Sr6SnPbO2 (space group Fm-3m, no. 225)
functional: PBEsol+D3(BJ)
bulk modulus: 55 GPa

zinc-blende CuCl
functional: PET-OMAD-S (machine-learned potential)
volume: 18.5 Å³/atom
measured: volume 19.90 Å³/atom (diffraction)

ScGaAlN3 (space group I4mm)
functional: PET-MAD-S 1.6 (machine-learned potential)
bulk modulus: 224 GPa

Ga (space group Cmce), at 5 GPa
functional: GGA-PBEsol
remark: doubtful
lattice constant b: 7.443 Å
measured: Ga (Cmce): a = 4.511, b = 7.645, c = 4.517 Å (diffraction, on the paper's own axes)